HSE06@PBE run on trigonal GaInN₂(11-20) slab in P3m1, 6.7 Å film finished: computed band gap = 1.8 eV; vs expt.: In0.5Ga0.5N (alloy, wurtzite, P63mc): band gap = 1.75 eV (film, 295 K, optical absorption)
HSE06@PBE run on tetragonal CdZnTe₂ in P-4m2 finished: computed band gap = 1.9 eV